[DFT-r2SCAN] monoclinic lanthanum oxyorthosilicate: volume per atom = 14.7 Å3/atom
[DFT-r2SCAN] Mg2ZnO3 in Cmc21 (remark: signs depend on the cell's orientation): ionic contribution to the clamped EO tensor element r33 = 1.60 pm/V, ionic contribution to the clamped EO tensor element r13 = -0.79 pm/V, ionic contribution to the clamped EO tensor element r23 = -0.77 pm/V, ionic contribution to the clamped EO tensor element r51 = -0.54 pm/V, ionic contribution to the clamped EO tensor element r42 = -0.50 pm/V
[r²SCAN+U] NiSbAsO6 in P-31c, at 600 K: κL ∥ a (within one 100 nm grain) = 5.1 W m-1 K-1, b-axis lattice thermal conductivity of a single 100 nm grain = 5.1 W m-1 K-1, lattice thermal conductivity along the c axis within a single 100 nm grain = 3.2 W m-1 K-1
[DFT-r2SCAN] beta-silver gallium oxide: wavenumber of the most intense Raman band = 450 cm-1, percentage share of the strongest Raman line in the spectrum's area = 29, Raman efficiency dS/dΩ of the most intense line = 600 ×10⁻⁹ per cm per sr, Raman efficiency summed over all modes = 2100 ×10⁻⁹ per cm per sr, average ion-clamped dielectric constant = 4.77
[r²SCAN+U] LiMnF4 in P21/c, at 300 K: heat-carrier mean free path (median) = 6.7 nm, median speed of heat-carrying phonons = 2.7 km/s, median τ of heat-carrying phonons = 2.3 ps
[r²SCAN+U] SnVO(PO4) in P-1, at 300 kelvin: percentage ratio of third-order to harmonic forces under classical thermal sampling = 13, four-phonon scattering as a percentage of all scattering of heat-carrying phonons = 15, tunnelling contribution as a percentage of thermal conductivity = 15
[DFT-r2SCAN] Zr2O(AsO4)2 in C2/m, at 600 kelvin: heat-carrier mean free path (median) = 3.8 nm, median speed of heat-carrying phonons = 2.7 km/s, median τ of heat-carrying phonons = 1.2 ps
[r²SCAN with spin–orbit coupling] BaCuBi in P63/mmc, holes (remark: The undoped crystal's own electrons and holes change the coefficient by 10 μV/K or more up to 10²⁰ per cm³ at 300 K, up to 10²⁰ at 600 K and up to 10²⁰ at 900 K, and the second set's often at heavier doping and lower temperature too. Those values, of which some even have their sign reversed, hang on the overlap, and on giving electrons and holes the same relaxation time. r2SCAN can close a real gap): 300 K Seebeck coefficient when doped to 1e+18 carriers per cubic centimeter = -20 μV K⁻¹, 300 K Seebeck coefficient when doped to 1e+19 carriers per cubic centimeter = -18 μV K⁻¹, 300 K Seebeck coefficient when doped to 1e+20 carriers per cubic centimeter = 14 μV K⁻¹
[DFT-r2SCAN] Sm3AuO6 in P-1: volume per atom = 14.4 Å3/atom; vs measured: volume = 14.46 Å³/atom (diffraction)
[r²SCAN+rVV10] Ba3Mg2Cu2Sb4 in P-3m1: pressure coefficient of the highest-frequency mode = 5.2 cm-1/GPa, mode Grüneisen parameter of the highest-frequency phonon = 0.93, lowest mode Grüneisen parameter γi, excluding modes below 50 cm-1 = 0.4, bulk modulus (K) = 46 GPa
[HSE06 with spin–orbit coupling] Ca4Hf4O11 in Pm: thermopower of the undoped material at 900 K assuming DOS-proportional scattering = 389 μV K⁻¹
[r²SCAN+rVV10] AgIn5Se4S4 in P-42m, at 600 K: lattice thermal conductivity κL in the a direction = 1.0 W m-1 K-1, LTC along the b-axis = 1.0 W m-1 K-1, lattice thermal conductivity κl in the c direction = 0.46 W m-1 K-1
[DFT-r2SCAN] CaTi(BO3)2 in R-3, at 600 K: lattice thermal conductivity κL = 4.6 W m-1 K-1, monoisotopic lattice thermal conductivity = 4.7 W m-1 K-1, κph with boundary scattering for 100 nm grains = 3.9 W m-1 K-1, lattice thermal diffusivity = 1.4 mm²/s, volumetric heat capacity at constant volume = 3.36 MJ/(m³ K), mode-heat-capacity-weighted average anharmonic linewidth as a percentage of frequency = 3.2
[r²SCAN+U and HSE06] NiGeF6 in R-3: wavenumber of the highest-lying longitudinal polar phonon = 699 cm-1
[r²SCAN+rVV10] AlSbO3 in R-3: dNN(Al–O) = 1.89 Å, dNN(Sb–O) = 1.97 Å
[DFT-HSE06] Mg14ZnCrO16 in Pmmm: ion-clamped dielectric constant = 3.20, refractive index n = 1.79, n_max − n_min = 0.026, sub-bandgap reflectance = 0.080, electronic polarizability = 30.5 Å³ per formula unit